First-principles data

With vdW-DF2, we obtain for CaHf2Pt3 (P4/mmm) a calculated band gap of 0.00 eV.

With SOGGA, we obtain for Cr2WCo5 (Cmmm) a calculated band gap of 0.00 eV.

Calculations on Nb2Ge (I4/mcm) with HSEsol yield a calculated band gap of 0.00 eV. As measured, Nb2Ge (phase not stated) has a band gap of 0 eV (a metal, no gap).

Calculations on Cl (Cmce) with HSE06+D3 yield a calculated band gap of 4.40 eV.

With DFT (r2SCAN), we obtain for Ta7V (Pmmm) (+1.6% equibiaxial strain in (100), other strain components zero) a calculated band gap of 0.00 eV.

With mTASK, we obtain for C4H4As8 (P21/c) (at 16 GPa) a calculated band gap of 0.00 eV.

With HSE06@PBE, we obtain for CaZnO2 (Pmmn) (+2.4% equibiaxial strain in (001), other strain components zero) a calculated band gap of 3.89 eV.

With r2SCAN+rVV10, we obtain for KLaZrSnO6 (I-4) (-2% isotropic strain within the (110) plane) a calculated band gap of 4.64 eV.

Calculations on B5AlN4As2 (R3) with r2SCAN0 yield a calculated band gap of 3.67 eV.

With hybrid DFT (HSE06), we obtain for Zr2Al3Ni (R-3m) (with the lattice vectors of Zr2Fe3Ni) a calculated band gap of 0.00 eV.

With GW (G0W0 from HSE06), we obtain for Zr2N2O (I4/mmm) (+1% isotropic strain within the (100) plane) a calculated band gap of 3.20 eV.

With Hartree-Fock, we obtain for GeH3Cl (Cmc21) (-2% isotropic strain within the (001) plane) a calculated band gap of 13.46 eV.

Calculations on Na2MgHgF6 (R3) (R3 order with 50% unlike pairs) with DFT (r2SCAN) yield a calculated band gap of 3.25 eV.

With DSH, we obtain for alpha-CF4 (C2/c) (at 1 GPa) a calculated band gap of 17.56 eV.

Calculations on C10H12N2O8S2 (P-1) with HSE06+D3(BJ) yield a calculated band gap of 5.10 eV.

Calculations on ZrSe2 (P63mc) with HSEsol yield a calculated band gap of 1.06 eV. As measured, ZrSe2 (P-3m1) has a band gap of 1.12 eV (single crystal, optical absorption).